crystal	space group	theory	mean atomic volume [A^3/atom]	experimental value
L12 TaRh₃	-	rVV10	15	volume = 14.38 Å³/atom (diffraction)
BaCu₂Te₂	P3̄m1	SevenNet-l3i5 (machine-learned potential)	28	-